Calculations on Y6Co2In [Immm] with PBE yield a mean atomic volume of 25.4 Å3/atom.
Calculations on a 2D form of ordered W0.5Mo0.5S2 (εyy = +6%, other strain components zero, y in-plane and ⊥ shortest lattice vector) with GFN1-xTB (tight binding) (remark: without LO-TO splitting) yield an ω_max(Γ) of 414 cm^-1.
Calculations on Mg3CTe [No. 221] ((001)-plane biaxial strain: +1.2%) with PBEsol yield a minimum optical phonon frequency ω_min at the Γ point (imaginary modes negative) of 109.5 cm^-1.
With HSE06@PBE, we obtain for GaP (gallium phosphide) (with the lattice vectors of GaAs) a theoretical direct gap Eg,dir of 1.250 eV. When unstrained GaP (F-43m) is measured, the smallest direct gap is 2.74 eV (approximate).
Calculations on a 2D form of GaS (gallium(II) sulfide) (uniaxially strained by +1.6% along a shortest lattice vector) with PBEsol yield an IP of 6.20 eV.
Calculations on InAu2N (indium gold nitride) [No. 123] with SevenNet-l3i5 (machine-learned potential) (remark: doubtful: it relaxed to a cell whose proportions differ from the given one's by over 8%) yield a mean atomic volume of 21.1 Å3/atom.
Calculations on WMo2N3 (tungsten molybdenum nitride) [No. 194] with SCAN (remark: doubtful: it includes the strain energy of another functional's geometry) yield a total-energy difference E − E(ordered P-6m2) of -2.685 meV atom⁻¹.
Calculations on Nb2RuIrO8 (niobium ruthenium iridium oxide) [No. 65] with PBE yield a formation enthalpy of -1.78 eV per atom.
Calculations on Ca2TiCrO6 (calcium titanium chromium oxide) [No. 123] with WC yield a net magnetic moment μ of 0.20 Bohr magnetons per atom.
With PBE, we obtain for Ni2H [R-3m] (+1% uniaxial strain along [0001]) a net magnetic moment μ of 0.14 Bohr magnetons per atom.
With GW (G0W0 from PBE), we obtain for cubic perovskite strontium hafnate a theoretical direct gap Eg,dir of 5.748 eV. Experiment gives SrHfO3 (Pnma) a band gap of 6.1 eV (film, spectroscopic ellipsometry).
With PET-OMAD-S (machine-learned potential), we obtain for CoNiGe2 (cobalt nickel germanide) [No. 31] ((001)-plane biaxial strain: -2%) a mean atomic volume of 12.7 Å3/atom.
Calculations on ThO2 (thorium dioxide) [No. 225] (+2% biaxial strain in (001), no Poisson relaxation) with LDA yield a theoretical energy gap of 4.23 eV. Experimentally, unstrained ThO2 (fluorite (cubic), Fm-3m) has a band gap of 5.4 eV (single crystal, spectroscopic ellipsometry).
Calculations on Pb2SnI6 (lead tin iodide) [No. 164] ((0001)-plane biaxial strain: +3%) with LDA yield a minimum optical phonon frequency ω_min at the Γ point (imaginary modes negative) of 21.03 cm^-1.
With GFN1-xTB (tight binding), we obtain for TiO2 (titanium dioxide) [No. 227] (P = 3 GPa) an effective mass of electrons of 1.65 m_0. Measurements on TiO2 (anatase, I41/amd) at ambient pressure find an electron mass of 1 m_e (single crystal).
With GW (G0W0 from PBE), we obtain for MgO (magnesium oxide) a theoretical direct gap Eg,dir of 6.850 eV. When MgO (Fm-3m) is measured, the band gap is 7.8 eV (direct).
Calculations on ordered Zr0.25Ti0.75O2 [No. 21] (under uniaxial strain of +1% in the [001] direction) with GFN1-xTB (tight binding) (remark: doubtful) yield a directional harmonic mean hole mass ⟨1/mh*⟩⁻¹ of 3.247 m_0.
Calculations on ordered MoS1.5Te0.5 [No. 156] (under uniaxial strain of -0.75% in the [0001] direction) with PET-OMat-S+D3(BJ) (machine-learned potential) yield a mean atomic volume of 18.8 Å3/atom.
Calculations on BaInSb (barium indium antimonide) [No. 109] (with the lattice vectors of BaInAs) with PBEsol yield an average nearest-neighbor distance ⟨dNN⟩ of 2.972 Å and an average distance from the Sb site to its 3 nearest neighbors of 2.722 Å.
With PBE, we obtain for TaNb2AsO10 [No. 6] a mean atomic volume of 16.4 Å3/atom.
With PBEsol, we obtain for TlBiTe2 (thallium bismuth telluride) [No. 166] a theoretical direct gap Eg,dir of 0.347 eV.
Calculations on a 2D form of Sb2Se2Te with SevenNet-0 (machine-learned potential) yield a minimum optical phonon frequency ω_min at the Γ point (imaginary modes negative) of 35.69 cm^-1.
With PBEsol, we obtain for PtNiSi2 [Pmn21] (-1.2% uniaxial strain along [100]) a maximum first-shell Si–neighbour separation r_max of 2.720 Å and an average transverse strain of 0.461 %.
With PBE, we obtain for Co2NiSi6 (cobalt nickel silicide) [No. 65] a mass per unit volume of 4.926 g/cc, an average nearest-neighbor distance ⟨dNN⟩ of 2.317 Å, a cell parameter a of 5.373 Å, a lattice constant b of 16.14 Å and a unit-cell parameter c of 5.367 Å.
Calculations on Au2Ge (gold germanide) [No. 194] (with the lattice vectors of Au2In) with optB88-vdW yield a N(E) within ~0.2 eV of EF of 0.302 states/eV per atom.
With PBEsol, we obtain for MgGeN2 (magnesium germanium nitride) [No. 156] ((0001)-plane biaxial strain: +2%) a mean atomic volume of 12.3 Å3/atom.
With PBE+D3(BJ), we obtain for Bi2Te2Se [R-3m] (-1.5% biaxial strain in the (0001) plane) an energy relative to the unstrained structure of 3.225 meV atom⁻¹ and an average in-plane normal stress (+ tensile, − compressive) of -1.098 GPa.
Calculations on ZrHf4N5 [R-3m] with AM05 (remark: doubtful: it includes the strain energy of another functional's geometry) yield a formation enthalpy of -2.06 eV per atom.
Calculations on ordered Rb0.5Li0.5NbO3 [No. 146] (with the lattice vectors of KLiNb2O6) with PBE yield an average nearest-neighbor distance ⟨dNN⟩ of 1.989 Å and an average distance from the Rb site to its 6 nearest neighbors of 2.817 Å.
Calculations on Sc5Al2N7 (scandium aluminum nitride) [No. 166] (under uniaxial strain of +3% in the [11-20] direction) with PBE yield a mean atomic volume of 10.8 Å3/atom.
With HSE06@PBE, we obtain for Bi2STe2 [R3m] a theoretical direct gap Eg,dir of 0.961 eV. In experiments on Bi2STe2 (R-3m), the band gap is 0.22 eV (polycrystal, from the Seebeck coefficient against temperature).
Calculations on In3Cu5O4 (indium copper oxide) [No. 6] with PBE yield a mean atomic volume of 16.8 Å3/atom.